formula, symmetry, system, theory, result, experimental value
tetragonal cobalt platinum silicide (CoPt5Si3), I-4m2, -, r2SCAN, volume 14.8 Å³ per atom, -
monoclinic Fe-Co-Mn compound Fe2CoMn3, P2/m, -1% isotropic strain within the (010) plane, PBEsol, "density of states within about 0.4 eV of the Fermi level 1.268 states/eV per atom; largest spin moment on one atom 1.122 μB; energy relative to the unstrained cell 4.068 meV/atom; mean in-plane stress, positive in tension -6.542 GPa", -
tetragonal Cs2TaOBr5, I4mm, at p = 6 GPa, HSE06, theoretical smallest direct gap 2.661 eV, -
rhombohedral Pt-Ti compound PtTi, R-3m, -, PBEsol, density 13.16 g/cm³; mean distance to the nearest neighbour 2.743 Å; lattice constant a 2.835 Å; lattice constant c 13.20 Å; shortest distance from Pt to another atom 2.743 Å, -
orthorhombic tantalum(V) nitride, Cmcm, +1% isotropic strain within the (100) plane, WC, hole mass (harmonic mean over directions) 0.526 m_e, -
moganite (silica), -, "+1.5% shear, axes [010] and [001]", HSE06, theoretical smallest direct gap 7.973 eV, "unstrained SiO2 (P42/mnm): optical gap = 8.75 eV (single crystal, 290 K, optical absorption threshold)"
rhombohedral calcium nickel arsenide (Ca2Ni3As), R-3m, -, PBEsol, volume 15.5 Å³ per atom, -
NaGaCr2O8, C2/m, -, B3PW91, theoretical smallest direct gap 4.043 eV, -